Computed values

MoK3Te4 [I-43m, cubic] / PBEsol / V/N: 36 Å³ per atom
C26H10N4 [P-1, triclinic], P = 2 GPa / rVV10 (remark: doubtful: the cell isn't fully relaxed) / V/N: 10 Å³ per atom [experiment: C26H10N4 (P-1) at ambient pressure: volume 12.45 Å³/atom (100 K, diffraction)]